Computed values

We ran r2SCAN meta-GGA on Hf substituting for Y (14-fold site) in Y5Ir3 [P63/mcm] (1 in 20) and found that its electronic DOS in a window of about ±0.4 eV centered on the Fermi energy is 0.697 states/eV per atom.
When the (110) surface of TiTaCo2 [P4/mmm] (6.0 Å film) is calculated with MS0 (remark: doubtful: it includes the strain energy of another functional's geometry), the surface energy σ is 2.5 J/m^2.
When Sr4O3 [#215] is calculated with r2SCAN meta-GGA (remark: doubtful: two programs disagree under PBEsol), the formation enthalpy is -2.4 eV/atom.
We ran DFT-LDA on the (100) facet of NiCu2Al [#139] (7.0 Å thin film) and found that its work function φ is 4.8 eV.
When a Sn_{Ga} center (next to 1 P and 3 Sb) in Ga8P3As2Sb3 [#156] (1/24 substitution) is calculated with SG4 (remark: doubtful: it includes the strain energy of another functional's geometry), the energy of substitution is 1.1 eV.
We ran r2SCAN+SOC on a Re_{Bi} center (site 1 of 2) in rhombohedral BaBiO3 [#148] (1/6 substitution) and found that its energy of substitution is -4.5 eV.
When a Hf_{Zr} center in ZrNbNO3 [#4] (1/4 substitution) is calculated with ωB97X, the calculated largest E_g near the Fermi energy is 8.686 eV and the calculated energy gap between occupied and unoccupied states is 8.686 eV.
When h-TiAl2 is calculated with r2SCAN meta-GGA, the a is 3.915 angstrom, the unit cell dimension b is 12.09 angstrom and the length of lattice vector c is 3.980 angstrom. Measurements on TiAl2 (Cmmm) find a = 3.959, b = 12.094 Å (diffraction, on the paper's own axes).